GGA-PBE gives Ni6BeSi2 in P-62m an average volume per atom of 11 Å3/atom.
GGA-PBE gives Cs2BaI4 in Imma (spin-restricted) a mass density of 3.21 g/cc and an energy of cohesion of 2.88 eV/atom. Experiment gives Cs2BaI4 (phase not stated) a density of 4.5 g/cm³ (Eu-doped).
a fit to the RPA's screening (on r2SCAN's bands) predicts that Tl2SiCl6 in P-3m1 has an inverse screening length of 1.27 Å⁻¹.
r2SCAN+rVV10 predicts that Sr2UF8 in I4/mmm has an average volume per atom of 17 Å3/atom.
HSEsol gives KMgBi in P4/nmm a calculated band-gap energy of 1.0 eV. Experiment gives it a band gap of 0.02 eV (single crystal, 5.2 K, scanning tunnelling spectroscopy).
GGA-PBE gives W3MoC4 in P-6m2 a modulus of elasticity in shear of 268 GPa and a modulus of elasticity of 650 GPa.
r²SCAN gives alpha-moly disilicide in I4/mmm a mass density of 6.30 g/cc, a signed distance to the hull of all other phases (positive above) of -147 meV/atom, an energy of cohesion of 5.45 eV/atom and a DOS at EF of 0.07 per eV per atom. In experiments on it, the density is 6310 kg/m³, or 6.31 g/cm³ (294 K).
a fit to the RPA's screening (on r2SCAN's bands) gives Ba2PI in R-3m an inverse screening length of 1.15 Å⁻¹.
r²SCAN gives MoRuP in Pnma (no spin) a modulus of elasticity in shear of 112 GPa and a modulus of elasticity of 298 GPa.
r²SCAN gives Sr2Nb5O9 in P4/mmm a calculated band-gap energy of 0.0 eV.
r²SCAN predicts that BaPb2F6 in P3 has a formation energy of -3.1 eV/atom.
r2SCAN+rVV10 gives gamma-CuI in F-43m a formation energy of -0.2 eV/atom. Experimentally, CuI (F-43m) has a formation enthalpy of -67.8 kJ/mol (298.15 K).